Computed values

DFT-r2SCAN gives MgInAlSnSb4 in I-4, tetragonal a net magnetization of 0.00 μB per atom. vdW-DF-cx predicts that Cu3Pd2Au4Te12 in P-31m has a crystallographic density Dx of 9.25 g/cm^3, a signed distance to the hull of all other phases (positive above) of 69 meV/atom and a D(EF) of 0.48 per eV per atom. r2SCAN+U gives the (001) surface of KNi2CoO6 in C2/m (no spin) (remark: may be polar) a surface energy σ of 1.06 J m-2. DFT-PBEsol predicts that a (001) slab of HfTi5GaBiH2 in P4/mmm, tetragonal has a surface energy σ of 1.40 J m-2. DFT-r2SCAN gives VWC in P2_12_12, orthorhombic a shear modulus G of 163 GPa and a modulus of elasticity in tension of 415 GPa. r2SCAN+U gives PbCuGe2O6 in Pbca, orthorhombic a shear modulus G of 42 GPa and a modulus of elasticity in tension of 111 GPa. a thermal average over PBEsol's bands (fitted to HSE06's, with spin-orbit coupling) gives AgSe in Pa-3, cubic (carriers: holes) a hole conductivity effective mass (HSE06 bands) of 1.863 m_e. r2SCAN+rVV10 predicts that a (110) slab of ordered In0.25Ga0.75As in I-42m, tetragonal has a surface energy σ of 0.80 J m-2. r2SCAN+U predicts that Be18Al3CrO24 in P-31m, trigonal has a minimum optical vibrational frequency of 113 cm^-1. In experiments on TlSbO3 (P6322), the volume is 17.40 Å³/atom (diffraction). r2SCAN+rVV10 gives TlSbO3 in P6_322, hexagonal a volume of 17.2 Å³/atom. DFT-r2SCAN predicts that a (20-1) slab of Sr5Ge2N6 in C2/c, monoclinic has a surface energy σ of 0.96 J m-2. DFT-r2SCAN predicts that Mg4V6N12Te in I-43m, cubic has a bulk modulus K of 101 GPa. DFT-r2SCAN predicts that Y3AuO in Cmcm, orthorhombic has a width of the energy window where the principal components of Re ε differ in sign of 0.00 eV, a chroma C* of 10, a L* of 76, a color coordinate a* of -1, a colour coordinate b* of 10 and a lowest plasma energy Ep over electric-field directions of 1.34 eV. DFT-r2SCAN predicts that Fe3Ni in P4/mmm has a volume of 11.6 Å³/atom. r2SCAN+U gives a (210) slab of spinel Ni2GeO4 a surface energy σ of 1.81 J m-2. r2SCAN+rVV10 gives ordered SiTe0.5S1.5 in P2_1, monoclinic a volume of 26.6 Å³/atom. DFT-r2SCAN predicts that chalcopyrite CuFeSe2 has a shear modulus G of 21 GPa and a modulus of elasticity in tension of 58 GPa. DFT-r2SCAN gives Si3As4 in C2/m a formation energy of -0.07 eV per atom. DFT-r2SCAN predicts that Sc7O2N5 in P-1, triclinic has a difference in reflectivity between polarization directions at a wavelength of 633 nm of 8 points, a ⟨ε2^inter⟩ (λ = 800–2500 nm) of 2.8, an average 700–1350 nm optical absorption per particle volume for a small spherical nanoparticle in water of 40.5 μm² per μm³ and an average 400–700 nm optical absorption per particle volume for a small spherical nanoparticle in water of 5.8 μm² per μm³. In the lab, ZnTiO3 (R-3) shows a band gap of 3.06 eV. r2SCANh gives ZnTiO3 in P1, triclinic a theoretical bandgap of 3.87 eV. Experiment gives MoO3 (orthorhombic, Pnma) a formation enthalpy of -745 kJ/mol (298 K). rev-vdW-DF2 gives MoO3 in P-1, triclinic a formation energy of -2.03 eV per atom. DFT-r2SCAN predicts that Al2BiP in I-42d, tetragonal has a shear modulus G of 37 GPa and a modulus of elasticity in tension of 94 GPa. r2SCAN+rVV10 predicts that Rb10Ag3O4 in R-3m has a width of the transparency window above the lowest plasmon of 0.62 eV, a width of the energy window where the principal components of Re ε differ in sign of 0.39 eV, a chroma C* of 39, a L* of 37, a color coordinate a* of 39 and a colour coordinate b* of 3. DFT-r2SCAN predicts that CsHo2Te3 in R3m, rhombohedral (remark: 4f levels left out) has a theoretical bandgap of 0.00 eV.